First-principles data

V_O[0] (site 3 of 5) in rhombohedral Zn4MgO5 (space group #160) (30-atom supercell, referenced to the pure elements) was studied in MACE-MPA-0 (machine-learned potential), where its formation energy E_f equals 4.29 eV.
Within PBE+D3(BJ), In_Sn in monoclinic SnTaSe4 (space group #10) (1-in-4 replacement) is found to have a mean density of states in a window of roughly ±0.4 eV centred on E_F of 0.324 states/eV per atom.
Within MACE-MPA-0 (machine-learned potential), orthorhombic Zn3SeTe2 (space group #44) is found to have a heat of formation of -0.56 eV per atom.
rhombohedral Tl2GeCl3I3 (space group #160) was studied in revPBE, where its calculated VBM–CBM gap equals 0.27 eV.
Within DFT (LDA), trigonal SnGe2SSe2 (space group #156) (remark: doubtful: the k-points may have missed a band edge, or a crossing of bands) is found to have a calculated largest energy gap near the Fermi level of 0.238 eV and a calculated gap between the highest occupied and lowest unoccupied levels of 0.238 eV.
The (110) surface plane of zinc-blende indium antimonide (space group #216) (14.1 Å thin film) was studied in DFT-PBE, where its average nearest-neighbor distance equals 2.859 angstrom, its vertical distance between the film's topmost and bottommost nuclei equals 12.32 angstrom and its minimum distance between any two atoms equals 2.844 angstrom.
P substituting for Te in InGaSeTe (space group P-6m2) (1 in 8) was studied in PBE+D3 (remark: doubtful: it includes the strain energy of another functional's geometry), where its ΔE_sub equals 0.84 eV.
A neutral Ga-on-S antisite in Ga2TeS (space group P-6m2) (under +1.5% of biaxial strain in the (0001) plane (on the ordered crystal's own axes), 32-atom cell) was studied in PBE+D3(BJ) (remark: doubtful: the moment doesn't fit the electron count, so bands are partly filled on this k-mesh), where its total magnetic moment per cell equals 0.777 μ_B and its largest local spin magnetic moment μ_spin equals 0.103 μ_B.
The (110) surface plane of B2 SiRu (6.2 Å thin film) was studied in revPBE, where its mean density of states in a window of roughly ±0.2 eV centred on E_F equals 0.512 states/eV per atom.
Within WC, the (11-20) surface plane of rhombohedral AlInAsSb (space group #160) (7.9 Å thin film) is found to have a mean density of states in a window of roughly ±0.2 eV centred on E_F of 0.268 states/eV per atom.
The (11-20) surface plane of trigonal AlTlPAs (space group #156) (8.2 Å thin film) was studied in PBE0@PBE, where its calculated VBM–CBM gap equals 2.41 eV.
A 2D form of 1T-PtSSe (1-layer-thick film) was studied in PBE+D3(BJ) (remark: doubtful), where its ionization potential equals 6.32 eV.
The (010) surface plane of monoclinic Al2GaYN4 (space group #12) (7.7 Å thin film) was studied in DFT (LDA) (remark: doubtful: it includes the strain energy of another functional's geometry), where its E_surf equals 2.53 J/m².
A 2D form of trigonal PtS2 (platinum disulfide) (space group #164) (2 layers thick) was studied in r²SCAN+rVV10, where its calculated VBM–CBM gap equals 0.93 eV. When PtS2 (1T layered, P-3m1) is measured, the band gap is 1.03 eV (few layers, film, 3.8 nm, 77 K, STS).
The (11-20) surface plane of rhombohedral Al2In3As2Sb3 (space group #160) (4.4 Å thin film) was studied in DFT-PBE, where its average nearest-neighbor distance equals 2.623 angstrom, its vertical distance between the film's topmost and bottommost nuclei equals 3.207 angstrom and its minimum distance between any two atoms equals 2.429 angstrom.
Within LAK, the (110) surface plane of cubic zinc sulfide (11.6 Å thin film) (remark: doubtful: it includes the strain energy of another functional's geometry) is found to have an E_surf of 0.58 J/m².